At the PET-MAD-S 1.6 (machine-learned potential) level, tetragonal Ge2 Hf1 S8 Zr1 (#89) shows an E_f of -0.94 eV/atom. According to GGA-PBEsol, monoclinic Bi2 Nb1 Ta1 (#8) (remark: doubtful) has a shear modulus (VRH average) of 52.38 GPa, an E_VRH of 137.9 GPa, a VRH Poisson's ratio of 0.316, a longitudinal sound speed in the polycrystalline material of 3.894 km/s, a polycrystalline transverse sound velocity of 2.019 km/s and a ΘD (elastic) of 238.8 K. According to GGA-PBEsol, monoclinic S4 Ti1 Zr1 (#13) (remark: without LO-TO splitting) has a highest optical phonon frequency at Γ of 402 cm-1. At the GGA-PBE level, tetragonal Hf1 S4 Ti1 (#119) (+0.5% isotropic strain within the (100) plane) shows a strain energy Es of 0.372 meV per atom and a ⟨σ∥⟩ (tension positive) of 0.531 GPa. According to PET-OMat-S (machine-learned potential), orthorhombic Cl5 I1 Li6 (#65) has a lowest optical phonon frequency at Γ (imaginary shown as negative) of -100.4 cm-1. According to MACE-MPA-0 (machine-learned potential), WMoN2 (Imm2) (-1.2% uniaxial strain along [010]) has a volume of 9.8 Å3/atom. According to MACE-MPA-0 (machine-learned potential), trigonal C4 Nb4 Ta3 W1 (#156) has a B0 of 275 GPa. At the rev-vdW-DF2 level, monoclinic C4 Si3 Ta1 (#6) shows a DOS within ~0.2 eV of EF of 0.249 states/eV per atom. At the r²SCAN level, orthorhombic C1 Cs1 N1 S1 (#62) (+1% isotropic strain within the (001) plane) shows a me* of 0.85 m₀. At the r²SCAN level, cubic Ca1 Fe1 H6 Mg1 (#216) shows an E_f of -0.44 eV/atom. According to PBE+U, cubic Eu3 Ir3 Sb4 (#220) has a largest local magnetic moment (spin contribution) of 6.700 Bohr magnetons. At the HSE level, BiAsSeTe2 (R3m) (remark: doubtful: the step to a band edge, which was taken from another method's bands, may not hold here) shows a theoretical Eg^dir of 0.155 eV. At the SevenNet-l3i5 (machine-learned potential) level, hexagonal Ge1 Mn1 Rh1 (#189) shows a volume of 15.0 Å3/atom. When Ge1 Mn1 Rh1 (Ima2) is measured, the volume is 14.71 Å³/atom (diffraction). According to PET-OMat-S (machine-learned potential), hexagonal Br3 Cu1 P1 Rb4 (#187) has a shear modulus (VRH average) of 5.27 GPa, an E_VRH of 14.00 GPa, an elastic stiffness coefficient c11 of 15.25 GPa, an elastic stiffness coefficient c12 of 11.22 GPa, an elastic stiffness coefficient c13 of 4.61 GPa and an elastic stiffness coefficient c33 of 65.64 GPa. At the MACE-MPA-0 (machine-learned potential) level, orthorhombic Ag6 Cu6 Sb1 Sn3 (#25) (remark: without LO-TO splitting) shows a highest optical phonon frequency at Γ of 162 cm-1. At the GGA-PBEsol level, trigonal Mn1 S5 Zn4 (#156) (biaxially strained by -2.4% in the (11-20) plane, cell otherwise fixed) shows a largest local magnetic moment (spin contribution) of 4.415 Bohr magnetons. At the GGA-PBE level, rhombohedral Lu1 O3 Sc1 (#167) shows a volume of 13.4 Å3/atom. According to PET-MAD-S 1.6 (machine-learned potential), orthorhombic As2 K1 Pt2 Y1 (#25) has an E_f of -0.87 eV/atom. According to HSE06@PBE, Ge3N4 (P31c) has a theoretical Eg^dir of 3.735 eV. At the GGA-PBE level, Pb2ZrTiO6 (I4/m) (+1.5% biaxial strain in the (001) plane) shows a harmonic mean of the directional hole effective masses of 0.683 m₀, a strain energy Es of 4.751 meV per atom and a ⟨σ∥⟩ (tension positive) of 3.765 GPa. At the revPBE level, PtAu (P-6m2) (+2.25% biaxial strain in the (0001) plane, other dimensions held) shows a Fermi-surface average of vF of 6.447 10⁵ m/s, a strain energy Es of 20.45 meV per atom and a ⟨σ∥⟩ (tension positive) of 7.945 GPa. At the GGA-PBE level, trigonal Hf1 N3 Zr2 (#164) (-0.5% [11-20] uniaxial strain) shows a DOS within ~0.4 eV of EF of 0.272 states/eV per atom, a strain energy Es of 0.432 meV per atom and a uniaxial stress σ (positive in tension) of -2.217 GPa. At the GGA-PBEsol level, Ru7Rh2Pt5 (P3m1) (+2.4% biaxial strain in the (10-10) plane) shows a theoretical energy gap of 0.00 eV. At the PW91 level, Ag6ZnSn (Pmm2) (at 10 GPa) shows a DOS within ~0.2 eV of EF of 0.313 states/eV per atom.